## wurtzite gallium arsenide
PBE+D3(BJ) results
calculated band gap: 0.3 eV
observed: GaAs (cubic, F-43m): band gap = 1.42 eV (direct)

## Ga₄PAs₃ (I4̄2m, no. 121)
PET-OMAD-S (machine-learned potential) results
V/N: 22 Å^3/atom

## Ba₂HfVO₆ (P4/mmm, no. 123)
DFT-PBE results
formation energy: -3.0 eV/atom

## RuTe2 (Pa-3), at 6 GPa
DFT-PBEsol results
N(E) within ~0.4 eV of EF: 0.558 states/eV per atom

## BiSbS₃ (Cm, no. 8)
PBE+D3(BJ) results
formation energy: -0.4 eV/atom

## Ta3Ag (P2/m), on the lattice of Mo3Ag
DFT (r2SCAN) results
N(E) within ~0.2 eV of EF: 0.771 states/eV per atom
average Fermi velocity: 4.024 10⁵ m/s

## Na₄AgAlSn₂ (C2/m, no. 12)
DFT-PBEsol results
length of lattice vector a: 7.847 Å
cell length b: 9.551 Å
unit-cell parameter c: 5.557 Å
calculated density: 3.705 g/cm³
mean NN distance: 2.962 Å
conventional unit cell angle β: 92.17 °

## NbCo2 (Fd-3m), +0.5% biaxial strain in the (111) plane
DFT-PBEsol results
N(E) within ~0.2 eV of EF: 1.568 states/eV per atom
total energy per atom referenced to zero strain: 0.868 meV/atom
mean in-plane normal stress in the tension-positive convention: 2.472 GPa

## Fe₆PtGe (P4/mmm, no. 123)
SevenNet-l3i5 (machine-learned potential) results
remark: doubtful: it relaxed to a cell whose proportions differ from the given one's by over 8%
V/N: 13 Å^3/atom

## TaSTe, two-dimensional crystal, under an in-plane biaxial strain of +2%
DFT-PBEsol results
remark: doubtful
work function: 4.2 eV

## CdSnO3 (C2/m), +2.4% uniaxial strain along [010], other dimensions held
DFT (r2SCAN) results
mean NN distance: 2.059 Å
min. Sn–1NN distance: 1.990 Å
longest Sn–X distance (X = first-shell neighbor): 2.274 Å

## ZrGeO4 (I-4m2)
DFT-PBEsol results
lowest optical-branch frequency at the BZ center (negative for an imaginary mode): 153.3 1/cm
ε∞ (isotropic average): 4.423
polarization-averaged long-wavelength refractive index: 2.103
extraordinary minus ordinary refractive index: 0.022

## δ-titanium hydride, -1.2% uniaxial strain parallel to [111]
SCAN results
calculated band gap: 0.0 eV
observed: unstrained TiH2 (Fm-3m): band gap = 0 eV (metallic, no gap)

## arsenic trioxide, two-dimensional crystal
DFT-PBE results
formation energy: -1.0 eV/atom

## HgCdTe₂ (R3m, no. 160)
DFT (r2SCAN) results
V/N: 35 Å^3/atom

## SnGe2O6 (C2), -2% biaxial strain in the (010) plane
MACE-MPA-0 (machine-learned potential) results
V/N: 15 Å^3/atom